{"formula": "YbHgSn", "sg": "P63mc", "case": "-2% biaxial strain in the (0001) plane", "xc": "r2SCAN meta-GGA", "lattice parameter a [Å]": 4.727, "lattice constant c [Å]": 7.806, "crystallographic density D_x [g/cc]": 10.82, "mean nearest-neighbor separation [Å]": 2.922, "minimum distance from Sn to its nearest neighbors [Å]": 2.839, "d_max from Sn to its first coordination shell [Å]": 3.520}
{"formula": "Ga3NAs2", "sg": "I-4m2", "xc": "r2SCAN meta-GGA", "lattice parameter a [Å]": 3.754, "lattice constant c [Å]": 15.68, "crystallographic density D_x [g/cc]": 5.607, "mean nearest-neighbor separation [Å]": 2.247, "minimum distance from Ga to its nearest neighbors [Å]": 2.106}
{"formula": "ε-Au3In", "case": "+1.5% biaxial strain in the (001) plane", "xc": "r2SCAN meta-GGA", "lattice parameter a [Å]": 4.763, "lattice parameter b [Å]": 6.111, "lattice constant c [Å]": 5.095, "crystallographic density D_x [g/cc]": 15.80, "mean nearest-neighbor separation [Å]": 2.924, "minimum distance from In to its nearest neighbors [Å]": 2.928, "experiment": "Au3In (Pmmn): a = 4.746, b = 5.864, c = 5.168 Å (diffraction, on the paper's own axes)"}
{"formula": "BaTiNb2O8", "sg": "P-3m1", "case": "-3% uniaxial strain along [11-20]", "xc": "r2SCAN meta-GGA", "lattice parameter a [Å]": 5.801, "lattice constant c [Å]": 7.089, "crystallographic density D_x [g/cc]": 4.108, "mean nearest-neighbor separation [Å]": 1.918, "minimum distance from Ti to its nearest neighbors [Å]": 1.935, "d_max from Ti to its first coordination shell [Å]": 1.949}
{"formula": "Sr2PtAl", "sg": "R3m", "case": "+2% uniaxial strain along [11-20]", "xc": "r2SCAN meta-GGA", "lattice parameter a [Å]": 4.318, "lattice constant c [Å]": 25.05, "crystallographic density D_x [g/cc]": 4.819, "mean nearest-neighbor separation [Å]": 2.873, "minimum distance from Al to its nearest neighbors [Å]": 2.495, "d_max from Al to its first coordination shell [Å]": 2.522}
{"formula": "Cs2HgGeSe4", "sg": "I-4", "xc": "HSE06 hybrid DFT", "lattice parameter a [Å]": 7.916, "lattice constant c [Å]": 8.986, "crystallographic density D_x [g/cc]": 5.042, "mean nearest-neighbor separation [Å]": 2.737}
{"formula": "Mg2CdZn2Se5", "sg": "R3m", "xc": "r2SCAN meta-GGA", "lattice parameter a [Å]": 4.144, "lattice constant c [Å]": 51.05, "crystallographic density D_x [g/cc]": 4.505, "mean nearest-neighbor separation [Å]": 2.514, "minimum distance from Se to its nearest neighbors [Å]": 2.449, "d_max from Se to its first coordination shell [Å]": 2.641}
{"formula": "magnesium dioxide", "sg": "Pa-3", "xc": "HSE06 hybrid DFT", "lattice parameter a [Å]": 4.834, "crystallographic density D_x [g/cc]": 3.312, "mean nearest-neighbor separation [Å]": 1.667, "minimum distance from Mg to its nearest neighbors [Å]": 2.083, "d_max from Mg to its first coordination shell [Å]": 2.083, "experiment": "density = 3.3 g/cm³; MgO2 (Pa-3): a = 4.839 Å (nanostructure, powder XRD matched to a JCPDF card)"}
{"formula": "MgTlSbCl6", "sg": "P312", "xc": "HSE06 hybrid DFT", "lattice parameter a [Å]": 6.760, "lattice constant c [Å]": 7.155, "crystallographic density D_x [g/cc]": 3.302, "mean nearest-neighbor separation [Å]": 2.622}
{"formula": "CoCuPd8", "sg": "Cmmm", "xc": "r2SCAN meta-GGA", "lattice parameter a [Å]": 3.915, "lattice parameter b [Å]": 18.67, "lattice constant c [Å]": 3.917, "crystallographic density D_x [g/cc]": 11.30, "mean nearest-neighbor separation [Å]": 2.663, "minimum distance from Pd to its nearest neighbors [Å]": 2.593}
{"formula": "LiFeTi2O6", "sg": "R3", "xc": "HSE06 hybrid DFT", "remark": "not the ground state", "lattice parameter a [Å]": 5.020, "lattice constant c [Å]": 13.75, "crystallographic density D_x [g/cc]": 4.223, "mean nearest-neighbor separation [Å]": 1.887}
{"formula": "Ta3Pt", "sg": "Pm-3n", "xc": "r2SCAN meta-GGA", "lattice parameter a [Å]": 5.164, "crystallographic density D_x [g/cc]": 17.80, "mean nearest-neighbor separation [Å]": 2.658, "mean interatomic distance between platinum and its 12 nearest neighbouring atoms [Å]": 2.887}
{"formula": "10H-carborundum", "sg": "P3m1", "case": "at 12 GPa", "xc": "r2SCAN meta-GGA", "lattice parameter a [Å]": 3.029, "lattice constant c [Å]": 24.78, "crystallographic density D_x [g/cc]": 3.381, "mean nearest-neighbor separation [Å]": 1.855, "minimum distance from Si to its nearest neighbors [Å]": 1.854, "d_max from Si to its first coordination shell [Å]": 1.863, "experiment": "SiC (4H, P63mc) at ambient pressure: density = 3.208 g/cm³ (288 K); SiC (α-SiC X, hexagonal, P3m1) at ambient pressure: a = 3.079, c = 25.184 Å"}
{"formula": "Cd3Zn2Sn", "sg": "P4/mmm", "xc": "r2SCAN meta-GGA", "remark": "doubtful: the k-mesh, or the interpolation on it, may be too coarse", "lattice parameter a [Å]": 3.105, "lattice constant c [Å]": 12.68}
{"formula": "In4GaSb5", "sg": "I-4", "xc": "r2SCAN meta-GGA", "lattice parameter a [Å]": 10.23, "lattice constant c [Å]": 6.473, "crystallographic density D_x [g/cc]": 5.583, "mean nearest-neighbor separation [Å]": 2.750}
{"formula": "CrMo2Ir6Zn3", "sg": "Cmmm", "xc": "r2SCAN meta-GGA", "lattice parameter a [Å]": 3.948, "lattice parameter b [Å]": 11.85, "lattice constant c [Å]": 7.146, "crystallographic density D_x [g/cc]": 15.83, "mean nearest-neighbor separation [Å]": 2.633}
{"formula": "ScZrP2", "sg": "R-3m", "xc": "r2SCAN meta-GGA", "lattice parameter a [Å]": 3.739, "lattice constant c [Å]": 18.41, "crystallographic density D_x [g/cc]": 4.427, "mean nearest-neighbor separation [Å]": 2.646}
{"formula": "K2CaMgP2", "sg": "P-4m2", "xc": "HSE06 hybrid DFT", "lattice parameter a [Å]": 4.708, "lattice constant c [Å]": 7.576, "crystallographic density D_x [g/cc]": 2.023, "mean nearest-neighbor separation [Å]": 2.956}
{"formula": "Pb4S3Te", "sg": "C2/m", "xc": "HSE06 hybrid DFT", "lattice parameter a [Å]": 14.34, "lattice parameter b [Å]": 4.313, "lattice constant c [Å]": 7.463, "crystallographic density D_x [g/cc]": 7.689, "mean nearest-neighbor separation [Å]": 3.015, "∠(a, c) of the conventional cell [°]": 99.83}
{"formula": "Cu4SnSiS6", "sg": "Cm", "xc": "r2SCAN meta-GGA", "lattice parameter a [Å]": 6.468, "lattice parameter b [Å]": 11.18, "lattice constant c [Å]": 6.209, "crystallographic density D_x [g/cc]": 4.389, "mean nearest-neighbor separation [Å]": 2.232, "∠(a, c) of the conventional cell [°]": 90.43}
{"formula": "Fe2Pd4CuPt", "sg": "Cmmm", "case": "at 4 GPa", "xc": "r2SCAN meta-GGA", "lattice parameter a [Å]": 5.452, "lattice parameter b [Å]": 7.377, "lattice constant c [Å]": 5.479, "crystallographic density D_x [g/cc]": 12.00, "mean nearest-neighbor separation [Å]": 2.664, "minimum distance from Pt to its nearest neighbors [Å]": 2.686}
{"formula": "CdHgSeTe", "sg": "Pm", "case": "+1.6% uniaxial strain along [001]", "xc": "r2SCAN meta-GGA", "lattice parameter a [Å]": 6.259, "lattice parameter b [Å]": 4.516, "lattice constant c [Å]": 9.157, "crystallographic density D_x [g/cc]": 6.668, "mean nearest-neighbor separation [Å]": 2.723, "minimum distance from Se to its nearest neighbors [Å]": 2.679}
{"formula": "yttrium hypocarbide electride", "sg": "R-3m", "case": "-1.6% biaxial strain in the (0001) plane", "xc": "r2SCAN meta-GGA", "lattice parameter a [Å]": 3.560, "lattice constant c [Å]": 18.50, "crystallographic density D_x [g/cc]": 4.657, "mean nearest-neighbor separation [Å]": 2.463, "minimum distance from C to its nearest neighbors [Å]": 2.463, "d_max from C to its first coordination shell [Å]": 2.463, "experiment": "unstrained Y2C (anti-CdCl2 type, R-3m): a = 3.617, c = 17.96 Å"}
{"formula": "YAgSeS", "sg": "P3m1", "case": "+1% biaxial strain in the (0001) plane", "xc": "r2SCAN meta-GGA", "lattice parameter a [Å]": 4.145, "lattice constant c [Å]": 20.21, "crystallographic density D_x [g/cc]": 5.101, "mean nearest-neighbor separation [Å]": 2.640, "minimum distance from Se to its nearest neighbors [Å]": 2.575, "d_max from Se to its first coordination shell [Å]": 2.914}